Task: estimate the PET-MAD-S 1.6 (machine-learned potential) result for Ga5NSb4 (I-4).
Answer: single-crystal elastic constant C44 45.10 GPa

Q: What does LDA (VWN) give for LiCuS (P63/mmc) ((0001) biaxial strain, ε_∥ = +3%, ε_⊥ = 0)?
A: The effective mass of electrons is 0.11 m_e.

Task: estimate the MACE-MPA-0 (machine-learned potential) result for Zn5S2SeTe2 (R3m) (remark: without LO-TO splitting).
Answer: highest-frequency Γ mode without LO–TO splitting 291 cm-1

Task: estimate the DFT (PBEsol) result for ZrSi3C2Ge2 (P3m1).
Answer: formation energy per atom 0.20 eV per atom

Q: What does HSEsol give for NbP (P63/mmc)?
A: The calculated band gap is 0.00 eV.
Experimentally, NbP (non-centrosymmetric tetragonal, I41md) has a band gap of 0 eV (metallic, no gap).

Task: estimate the DFT (PBE) result for In2GaAlO6 (P-6m2) (-4.5% biaxial strain in the (0001) plane, other dimensions held).
Answer: calculated band gap 2.28 eV

Q: What does r2SCAN meta-GGA give for Al3NAs2 (I-4m2)?
A: The volume is 17.7 A^3/atom.

Q: What does MACE-MPA-0+D3(BJ) (machine-learned potential) give for bismuth selenochloride (BiSeCl) (Pnma) ([010]–[001] shear strain: +2.25%)?
A: The E_strain is 0.610 meV per atom and the τ is 0.318 GPa.

Task: estimate the HSE06 hybrid DFT result for scheelite-type AgTcO4 (I41/a) (+2% uniaxial strain along [001]).
Answer: calculated lowest direct band-gap energy E_dir 2.965 eV

Q: What does DFT (PBEsol) give for SnPbSi2Ge4 (Fmm2) (biaxial ε_∥ = -1.5%, (001) plane)?
A: The longest Pb bond length in the first coordination shell is 2.656 angstrom and the perpendicular strain ε_⊥ along the (001) normal is 1.302 %.

Q: What does MACE-MPA-0+D3(BJ) (machine-learned potential) give for LaSi2NbO8 (I-4m2) (remark: without LO-TO splitting)?
A: The highest-frequency Γ mode without LO–TO splitting is 1006 cm-1.

Task: estimate the MACE-MPA-0 (machine-learned potential) result for HfNbO4 (Pc).
Answer: wavenumber of the lowest-lying optical phonon at the Brillouin zone centre (negative if imaginary) 88.17 cm-1

Task: estimate the rev-vdW-DF2 result for t-tellurium (under uniaxial strain of +1.2% in the [0001] direction) (remark: doubtful: the gap is so narrow that the bands may be crossed or inverted).
Answer: calculated lowest direct band-gap energy E_dir 0.031 eV
As measured, unstrained Te (P3121) has a band gap of 0.34 eV (300 K).

Task: estimate the vdW-DF-C09 result for CoNiI4 (C2/m).
Answer: net magnetization 0.48 μB per atom

Task: estimate the r2SCAN meta-GGA result for ordered Ga0.5Al0.5Sb (C2/m) (biaxial ε_∥ = -2%, (001) plane).
Answer: longest Sb bond length in the first coordination shell 3.375 angstrom and perpendicular strain ε_⊥ along the (001) normal 2.249 %

Task: estimate the DFT (PBEsol) result for Hf3Nb2N5 (R-3m) (under uniaxial strain of -0.5% in the [1-100] direction).
Answer: mean density of states in a window of roughly ±0.2 eV centred on E_F 0.345 states/eV per atom, E_strain 0.326 meV per atom and uniaxial stress σ (positive in tension) -1.882 GPa